When SiGe [P3m1] (+3.6% biaxial strain in the (0001) plane, other dimensions held) is calculated with DFT-LDA, the energy relative to the unstrained cell is 32.66 meV/atom and the mean in-plane stress, positive in tension is 6.579 GPa.
When Hg₃S₂Se [P3m1] is calculated with Stillinger-Weber (force field), the shear modulus (Hill average) is 22.21 GPa, the Young's modulus (Hill average) is 59.56 GPa, the elastic constant C11 is 93.90 GPa, the elastic constant C12 is 49.17 GPa, the elastic constant C13 is 44.28 GPa and the elastic constant C33 is 97.93 GPa.
When Ni6AuCu2Sn3 [Immm] (+1% biaxial strain in the (100) plane) is calculated with r2SCAN meta-GGA, the density of states within about 0.4 eV of the Fermi level is 0.519 states/eV per atom.
When PdB [Pnma] is calculated with DFT (PBE), the density of states within about 0.2 eV of the Fermi level is 0.389 states/eV per atom.
When Ag₂AuAl [P3m1] (at 2.5 GPa) is calculated with MACE-MPA-0 (machine-learned potential), the volume is 17.0 Å³/atom.
We ran RPBE on Sr₂HfMnO₆ [P4/mmm] (-1.2% biaxial strain in the (001) plane) (remark: not the ground state) and found that its largest spin moment on one atom is 2.709 μB.
As measured, LiZnN (F-43m) has a volume of 9.67 Å³/atom (diffraction). When LiZnN (lithium zinc nitride) [F-43m] is calculated with CHGNet 0.3.0 (machine-learned potential), the volume is 10.0 Å³/atom.
We ran r²SCAN+D3(BJ) on Al₃B₅N₈ [P3m1] and found that its lattice constant a is 2.624 Å, its lattice constant c is 27.13 Å, its density is 2.535 g/cm³ and its mean distance to the nearest neighbour is 1.623 Å.
When Sn2Ge2SeTe3 [Cm] is calculated with PET-OMat-S (machine-learned potential), the lowest optical phonon at the zone centre (negative if imaginary) is 42.54 cm⁻¹.
When Nb₃W₄Mo [Cmm2] (+2% biaxial strain in the (001) plane) is calculated with vdW-DF, the density of states within about 0.2 eV of the Fermi level is 0.664 states/eV per atom, the energy relative to the unstrained cell is 14.80 meV/atom and the mean in-plane stress, positive in tension is 6.434 GPa.
We ran GFN1-xTB (tight binding) on Ge₂Si₉C [P3m1] (+1.6% biaxial strain in the (0001) plane) and found that its density of states within about 0.4 eV of the Fermi level is 0.171 states/eV per atom, its energy relative to the unstrained cell is 6.466 meV/atom and its mean in-plane stress, positive in tension is 2.977 GPa.
We ran vdW-DF-cx on YSc₆InN₈ [Cmmm] (+3% biaxial strain in the (001) plane) and found that its calculated smallest direct gap is 0.324 eV.
Experiment gives Cu (Fm-3m) a C12 of 123 GPa (fcc, single crystal, 298 K). When fcc copper is calculated with DFT (PBEsol) (remark: doubtful), the elastic constant C12 is 144.6 GPa.
When Ga₅As₃Sb₂ [R3m] (+1% biaxial strain in the (0001) plane) is calculated with SevenNet-0 (machine-learned potential), the volume is 26.4 Å³/atom.
We ran r2SCAN meta-GGA on a two-dimensional crystal of As₂Te₃ (arsenic tritelluride) and found that its calculated smallest direct gap is 0.851 eV.
When BiFeO3 (R3c) is measured, the ordered moment is 3.8 μB (for Fe, approximate). When rhombohedral BFO [R3c] is calculated with r²SCANh, the calculated smallest direct gap is 3.039 eV and the largest spin moment on one atom is 4.068 μB.